Simulation summary

Compound & Symmetry & Case & experimental value & Functional & Remark & Result \\
\hline
CrB-type YSi & Cmcm & +1.2% biaxial strain in the (100) plane & - & MACE-MPA-0 (machine-learned potential) & - & energy relative to the unstrained cell 3.012 meV/atom; mean in-plane stress, positive in tension 1.826 GPa \\
orthorhombic VSnS4 & No. 65 & - & - & MS2 & doubtful: it includes the strain energy of another functional's geometry & energy of formation -0.54 eV per atom \\
cubic Sc3BSn & No. 221 & - & volume = 19.10 Å³/atom (diffraction) & LDA & - & volume 18.8 Å³ per atom \\
hcp Re & - & (0001) plane strained biaxially by +1.5% & - & GGA-PBEsol & - & strain normal to the (0001) plane -1.111 % \\
tetragonal ordered In0.5Ga0.5N & No. 122 & - & - & r2SCAN+D3(BJ)-ATM+SOC & doubtful: it includes the strain energy of another functional's geometry & energy relative to the R-3m structure -337.1 meV/atom \\
orthorhombic FePtPdNi & No. 25 & (001) plane strained biaxially by +3.6% & - & WC & - & net moment 1.13 μB per atom \\
tetragonal KYNb2O6 & No. 123 & - & - & PET-OMAD-S (machine-learned potential) & - & volume 12.7 Å³ per atom \\
monoclinic BiSb3SeTe5 & No. 8 & - & - & r2SCAN+D3(BJ) & - & mean electron mass 0.13 electron masses \\
alpha-quartz SiO2 & - & - & volume = 12.58 Å³/atom (diffraction) & GGA-PBE & - & volume 13.4 Å³ per atom \\
trigonal ordered MoS1.5Se0.5 & No. 156 & (0001) plane strained biaxially by -3% & - & PBE+D3(BJ) & - & strain normal to the (0001) plane 1.124 % \\
YInN2 & P4/mmm & -2% biaxial strain in the (001) plane & - & GGA-PBEsol & - & density of states at the Fermi level 0.013 states/eV per atom; energy relative to the unstrained cell 12.56 meV/atom; mean in-plane stress, positive in tension -7.708 GPa \\
tetragonal TiO2 & No. 136 & using the SnO2 cell parameters & unstrained TiO2 (phase not stated): Poisson's ratio = 0.27, longitudinal speed of sound = 9.15 km/s (298 K), transverse speed of sound = 5.13 km/s (298 K), Debye temperature = 760 K (limit as T approaches 0 K) & PET-OMAD-S+D3(BJ) (machine-learned potential) & - & elastic constant C44 87.63 GPa; Poisson's ratio (Hill average) 0.185; longitudinal speed of sound in a polycrystal 7.445 km/s; transverse speed of sound in a polycrystal 4.628 km/s; elastic Debye temperature 663.1 K \\
tetragonal YBaCuFeO5 & No. 99 & ε_[001] = +1.5%, uniaxial & - & LDA & - & mean transverse strain -0.214 % \\
tetragonal NiCu3Al4 & No. 123 & (110) plane strained biaxially by -1.5% & - & GGA-PBEsol & - & strain normal to the (110) plane 1.347 % \\
trigonal ordered Mg0.5Zn0.5O & No. 156 & - & - & GGA-PBEsol & doubtful: it includes the strain energy of another functional's geometry & energy relative to the P4/mmm structure 4.16 meV/atom \\
orthorhombic ordered Si1.5Ge0.5C & No. 44 & - & - & GGA-PBEsol & - & lattice constant a 3.132 Å; lattice constant b 10.28 Å; lattice constant c 4.855 Å; density 3.844 g/cm³; mean distance to the nearest neighbour 1.988 Å \\
ordered MoS0.5Se1.5 & - & 2D slab, ε_yy = +2%, other strain components zero, y in-plane and ⊥ shortest lattice vector & - & HSEsol & doubtful & ionization potential 5.81 eV \\
trigonal Mg2CdPAs & No. 156 & - & - & r2SCAN+D4 & - & calculated smallest direct gap 1.149 eV \\
Y2Ge2O7 & C2/m & - & - & GGA-PBEsol & - & density 4.689 g/cm³; mean distance to the nearest neighbour 1.842 Å; lattice constant a 6.968 Å; lattice constant b 9.121 Å; lattice constant c 4.959 Å; β of the conventional cell 102.1 ° \\
δ′-Ti2N & I41/amd & - & volume = 12.58 Å³/atom (diffraction) & revTPSS & - & volume 12.5 Å³ per atom \\
NiPd3 & Pm-3m & - & - & PET-OMat-S (machine-learned potential) & - & bulk modulus 158 GPa \\
4H-SiC & P63mc & - & band gap = 3.23 eV (4H, approximate) & TASK & - & calculated band gap 2.95 eV \\
LiSbTe2 & Fd-3m & - & - & PET-OMat-S (machine-learned potential) & - & bulk modulus 33 GPa \\
hexagonal CdS & No. 186 & using the CdSe cell parameters & unstrained CdS (hexagonal, P63mc): band gap = 2.42 eV & HSE06@PBE & - & calculated smallest direct gap 1.778 eV \\